Simulation summary

According to DFT (LDA), fct PtCo (biaxial ε_∥ = -1.5%, (001) plane) has an electronic density of states near the Fermi level (within about 0.2 eV) of 1.140 states/eV per atom, a mean Fermi velocity ⟨v_F⟩ of 3.934 10⁵ m/s, a spin polarisation near the Fermi level of -43.39 %, a highest spin magnetic moment among all atomic sites of 1.659 μB and a mean biaxial stress (tension positive) of -7.540 GPa. In the lab, PtCo (P4/mmm) shows an ordered moment of 1.7 μB (for Co, on a powder).

According to DFT (LDA), TiNi4Al5 (space group P4/mmm) (-2% biaxial strain in the (001) plane) has an electronic density of states near the Fermi level (within about 0.2 eV) of 0.507 states/eV per atom.

At the TASK level, intermetallic RuCo₄ (space group I4/m, tetragonal) shows an electronic density of states near the Fermi level (within about 0.2 eV) of 0.764 states/eV per atom, a spin polarisation near the Fermi level of -66.54 % and a highest spin magnetic moment among all atomic sites of 1.898 μB.

At the AM05 level, intermetallic Ni₂Al₃ (space group P-3m1, trigonal) (in the Rh₂Al₃ lattice) shows an electronic density of states near the Fermi level (within about 0.2 eV) of 0.284 states/eV per atom.

According to DFT-r2SCAN, intermetallic Cr₃Au (space group Pm-3n, cubic) has an electronic density of states near the Fermi level (within about 0.2 eV) of 1.088 states/eV per atom.

According to DFT (LDA), Ti2Fe3Al (space group P4/mmm) (on the lattice of V2Fe3Al) (remark: doubtful: the average over energy may be far from the value at the Fermi level itself, and can even change the other way) has an electronic density of states near the Fermi level (within about 0.2 eV) of 0.809 states/eV per atom.

At the DFT-r2SCAN level, PuSn (space group Fm-3m) (remark: not the ground state) shows an electronic density of states near the Fermi level (within about 0.2 eV) of 3.218 states/eV per atom, a mean Fermi velocity ⟨v_F⟩ of 1.928 10⁵ m/s, a spin polarisation near the Fermi level of 54.13 % and a highest spin magnetic moment among all atomic sites of 5.064 μB.

According to HISS, intermetallic FeCo₂Ni (space group I-4m2, tetragonal) (biaxial ε_∥ = -0.8%, (001) plane) (remark: doubtful: the run may have ended in a false, metastable or unconverged electronic or spin state) has an electronic density of states near the Fermi level (within about 0.2 eV) of 0.433 states/eV per atom, a spin polarisation near the Fermi level of -57.02 % and a highest spin magnetic moment among all atomic sites of 3.249 μB.

According to DFT-r2SCAN, PtPd2Te3Se3 (space group P3m1) has an electronic density of states near the Fermi level (within about 0.2 eV) of 0.394 states/eV per atom.

According to DFT-PBEsol, α-Pt₃Nb (biaxial ε_∥ = +1%, (001) plane) has an electronic density of states near the Fermi level (within about 0.2 eV) of 0.601 states/eV per atom, a strain energy E_s of 4.342 meV atom⁻¹ and a mean biaxial stress (tension positive) of 4.556 GPa.

According to DFT-PBEsol, CsNaBi3 (space group Fmmm) has an electronic density of states near the Fermi level (within about 0.2 eV) of 0.411 states/eV per atom.

At the DFT-r2SCAN level, Co2Cu3In5 (space group P3m1) (at 16 GPa) shows an electronic density of states near the Fermi level (within about 0.2 eV) of 0.447 states/eV per atom, a spin polarisation near the Fermi level of -20.49 % and a highest spin magnetic moment among all atomic sites of 1.307 μB.

According to r2SCAN+SOC, intermetallic FeIr₆Cu (space group P4/mmm, tetragonal) (uniaxially strained by -3.6% along [110]) has an electronic density of states near the Fermi level (within about 0.2 eV) of 0.995 states/eV per atom, a highest spin magnetic moment among all atomic sites of 3.125 μB and a maximum absolute local orbital moment of 0.099 μB.

According to MS-PBEl, intermetallic Cr₃Zn (space group Cmmm, orthorhombic) (in the Cr₃Cu lattice) has an electronic density of states near the Fermi level (within about 0.2 eV) of 0.549 states/eV per atom and a mean Fermi velocity ⟨v_F⟩ of 4.033 10⁵ m/s.

At the DFT-HSE06 level, intermetallic Au₅Al (space group P4/mmm, tetragonal) (remark: doubtful: it relaxed to a cell whose proportions differ from the given one's by over 8%) shows an electronic density of states near the Fermi level (within about 0.2 eV) of 0.229 states/eV per atom.

According to AM05, Sc₂C (discandium carbide) (space group P-3m1, trigonal) (at p = 16 GPa) has an electronic density of states near the Fermi level (within about 0.2 eV) of 0.823 states/eV per atom and a mean Fermi velocity ⟨v_F⟩ of 2.029 10⁵ m/s.

At the HSE12s level, intermetallic WPt₇ (space group Fm-3m, cubic) shows an electronic density of states near the Fermi level (within about 0.2 eV) of 1.010 states/eV per atom.

According to DFT-PBEsol, intermetallic VNi₃ (space group P6₃/mmc, hexagonal) has an electronic density of states near the Fermi level (within about 0.2 eV) of 0.869 states/eV per atom.

At the DFT-HSE06 level, manganese arsenide (Mn₃As) (space group Pm-3n, cubic) shows an electronic density of states near the Fermi level (within about 0.2 eV) of 0.518 states/eV per atom, a spin polarisation near the Fermi level of -58.75 % and a highest spin magnetic moment among all atomic sites of 3.389 μB.

According to r2SCAN+rVV10, MoRu6Co3 (space group P3m1) (+3% biaxial strain in the (10-10) plane) (remark: doubtful: the cells may differ in a second way, such as a distortion that only some of them made, so their differences needn't come from the stated change) has an electronic density of states near the Fermi level (within about 0.2 eV) of 0.877 states/eV per atom, a spin polarisation near the Fermi level of -20.27 % and a highest spin magnetic moment among all atomic sites of 2.085 μB.

According to LAK, Y2AlBN4 (space group P-6m2) has an electronic density of states near the Fermi level (within about 0.2 eV) of 0.528 states/eV per atom.

According to DFT-PBEsol, intermetallic Sc₂TaCo (space group Imm2, orthorhombic) has an electronic density of states near the Fermi level (within about 0.2 eV) of 0.926 states/eV per atom, a mean Fermi velocity ⟨v_F⟩ of 2.541 10⁵ m/s, a Hill shear modulus of 56.27 GPa, a Hill Young's modulus E_H of 143.0 GPa, a Voigt-Reuss-Hill Poisson ratio ν_VRH of 0.271 and a longitudinal sound speed in the polycrystalline material of 4.797 km s⁻¹.

According to DFT (LDA), calcium scandium zinc germanide (CaScZn₂Ge₂) (space group P-3m1, trigonal) (in the CaScCu₂Ge₂ lattice) has an electronic density of states near the Fermi level (within about 0.2 eV) of 0.369 states/eV per atom.

At the rev-vdW-DF2 level, PtTaSe₃Te (space group Cm, monoclinic) (+2% (100) biaxial strain, out-of-plane dimension fixed) shows an electronic density of states near the Fermi level (within about 0.2 eV) of 0.583 states/eV per atom, a strain energy E_s of 7.950 meV atom⁻¹ and a mean biaxial stress (tension positive) of 2.620 GPa.